{"compound": "grattarolaite (Fe3PO7)", "system": "-2.25% isotropic strain within the (0001) plane", "method": "HSEsol", "remark": "not the ground state", "calculated VBM–CBM gap [eV]": 3.2}
{"compound": "CoPt4Pd3Si8", "space_group": "Pm", "system": "+3.6% uniaxial strain along [100]", "method": "PET-OMat-S (machine-learned potential)", "cell volume per atom [Å3/atom]": 15}
{"compound": "CdHgTe2", "space_group": "P-4m2", "system": "(100) in-plane biaxial strain of +2%, no out-of-plane cell relaxation", "method": "DFT-PBEsol", "energy relative to the unstrained structure [meV/atom]": 7.190, "average of the two in-plane principal stresses (tension taken as positive) [GPa]": 1.709}
{"compound": "NbW3S8", "space_group": "Pmm2", "system": "+0.75% [100]/[001] shear strain", "method": "GFN1-xTB (tight binding)", "mean density of states in a window of roughly ±0.4 eV centred on EF [states/eV per atom]": 0.310, "energy relative to the unstrained structure [meV/atom]": 0.201, "shear stress component [GPa]": 0.495}
{"compound": "BaCd2Sb2", "space_group": "P-3m1", "system": "same cell size and shape as BaCd2As2", "method": "DFT-PBE", "Voigt–Reuss–Hill shear modulus [GPa]": 13.36, "E_VRH [GPa]": 37.76, "elastic constant C11 [GPa]": 111.2, "elastic constant C12 [GPa]": 61.99, "elastic constant C13 [GPa]": 53.15}
{"compound": "WVSeTe3", "space_group": "P3m1", "method": "r2SCAN+rVV10", "magnetic moment per atom [μ_B/atom]": 0.2}
{"compound": "WMoAl10", "space_group": "P312", "system": "-2% isotropic strain within the (10-10) plane", "method": "DFT-PBE", "unit cell dimension c [angstrom]": 8.707, "ρ_calc [g/cm³]": 5.059, "average nearest-neighbor distance [angstrom]": 2.712, "minimum first-shell distance around Mo [angstrom]": 2.708, "distance from Mo to its farthest first-shell neighbor [angstrom]": 2.878, "lattice strain perpendicular to the (10-10) planes [%]": 1.198}
{"compound": "Co3Ni4Cu", "space_group": "P4mm", "method": "PET-OMat-S (machine-learned potential)", "cell volume per atom [Å3/atom]": 11}
{"compound": "Rb2BiCuCl6", "space_group": "Fm-3m", "method": "DFT-PBEsol", "mh* (harmonic average over directions) [m₀]": 0.429}
{"compound": "CdMg4SSe4", "space_group": "Imm2", "method": "PBEsol+D3", "heat of formation [eV per atom]": -1.1}
{"compound": "InAlAsSb", "space_group": "R3m", "system": "same cell size and shape as GaAlAsSb", "method": "DFT (LDA)", "lowest zone-centre optic mode frequency (negative when imaginary) [cm^-1]": 33.93}
{"compound": "HgZnSe2", "space_group": "P6_3mc", "method": "r2SCAN+D3(BJ)", "compression modulus [GPa]": 58}
{"compound": "HfWO5", "space_group": "Pmn2_1", "system": "[100] axis strained uniaxially by -0.5%", "method": "DFT-PBEsol", "a-axis length [angstrom]": 3.815, "lattice parameter b [angstrom]": 3.904, "unit cell dimension c [angstrom]": 13.24, "ρ_calc [g/cm³]": 7.447, "average nearest-neighbor distance [angstrom]": 1.892, "minimum first-shell distance around W [angstrom]": 1.782}
{"compound": "Zr5CuSn3", "space_group": "P6_3/mcm", "system": "[0001] axis strained uniaxially by -1.5%", "experiment": "unstrained Zr5CuSn3 (P63/mcm): a = 8.6, c = 5.868 Å (X-ray diffraction)", "method": "DFT (r2SCAN)", "a-axis length [angstrom]": 8.672, "unit cell dimension c [angstrom]": 5.790, "ρ_calc [g/cm³]": 7.713, "average nearest-neighbor distance [angstrom]": 2.827, "minimum first-shell distance around Zr [angstrom]": 2.693, "distance from Zr to its farthest first-shell neighbor [angstrom]": 3.089}
{"compound": "SbTe4", "space_group": "P4/mcc", "system": "-1.5% isotropic strain within the (001) plane", "method": "DFT-PBE", "cell volume per atom [Å3/atom]": 33}
{"compound": "Hf3S4Se2", "space_group": "P-3m1", "system": "P-3m1 atomic arrangement with 33% mixed pairs", "method": "B3LYP", "calculated VBM–CBM gap [eV]": 1.7}
{"compound": "Sr2Sn2As3Cl3", "space_group": "Cm", "method": "MACE-MPA-0 (machine-learned potential)", "heat of formation [eV per atom]": -1.1}
{"compound": "SnGe2Si3N8", "space_group": "Pm", "method": "PET-OMat-S (machine-learned potential)", "remark": "without LO-TO splitting", "highest optical phonon frequency at Γ [cm^-1]": 971}
{"compound": "TlIn", "space_group": "R-3m", "method": "DFT-PBEsol", "cell volume per atom [Å3/atom]": 27}
{"compound": "low cristobalite (SiO2)", "method": "r2SCAN+D3(BJ)", "total-energy difference E − E_P6322 [meV/atom]": -13.14}
{"compound": "W2S3Se", "system": "sheet", "method": "PBEsol+SOC", "remark": "doubtful", "ionization potential [eV]": 5.1}
{"compound": "ZrVSiGe", "space_group": "Pmm2", "system": "(001) in-plane biaxial strain of +2.4%, no out-of-plane cell relaxation", "method": "DFT-PBEsol", "mean density of states in a window of roughly ±0.2 eV centred on EF [states/eV per atom]": 0.901, "energy relative to the unstrained structure [meV/atom]": 19.22, "average of the two in-plane principal stresses (tension taken as positive) [GPa]": 7.760}
{"compound": "La2LuAlO6", "space_group": "C2/m", "system": "-1.2% uniaxial strain along [010]", "method": "DFT (r2SCAN)", "effective mass of electrons [m₀]": 1.10}
{"compound": "ZnO", "experiment": "electronic permittivity 3.75 (wurtzite)", "method": "DFT-PBE", "remark": "doubtful", "average high-frequency dielectric constant": 5.637}
{"compound": "cubic perovskite YAlO3", "method": "DFT-PBEsol", "calculated VBM–CBM gap [eV]": 2.8}
{"compound": "SnSiO4", "space_group": "Cmmm", "system": "+1% isotropic strain within the (010) plane", "method": "MACE-MPA-0 (machine-learned potential)", "cell volume per atom [Å3/atom]": 10}
{"compound": "AlB3N4", "space_group": "P-6m2", "method": "PBE+D3(BJ)", "calculated smallest valence-to-conduction band gap at the same k-point [eV]": 2.978}
{"compound": "CaPdCdGa2", "space_group": "P4/nmm", "method": "rev-vdW-DF2", "remark": "doubtful: it includes the strain energy of another functional's geometry", "heat of formation [eV per atom]": -0.5}
{"compound": "In4SbP3", "space_group": "P-43m", "system": "+1.6% isotropic strain within the (001) plane", "method": "PET-OMat-S (machine-learned potential)", "remark": "without LO-TO splitting", "highest optical phonon frequency at Γ [cm^-1]": 278}
{"compound": "BaSrHf2O6", "space_group": "Fm-3m", "method": "MACE-MPA-0 (machine-learned potential)", "isotropic aggregate VP [km s⁻¹]": 6.158, "polycrystalline shear wave velocity [km s⁻¹]": 3.569, "elastic Debye temperature θD [K]": 483.2}
{"compound": "Cd2HgS2Se", "space_group": "P3m1", "method": "DFT-PBE", "cell volume per atom [Å3/atom]": 28}
{"compound": "Zr6C5N", "space_group": "C2/m", "method": "PET-OMat-S (machine-learned potential)", "remark": "without LO-TO splitting", "highest optical phonon frequency at Γ [cm^-1]": 635}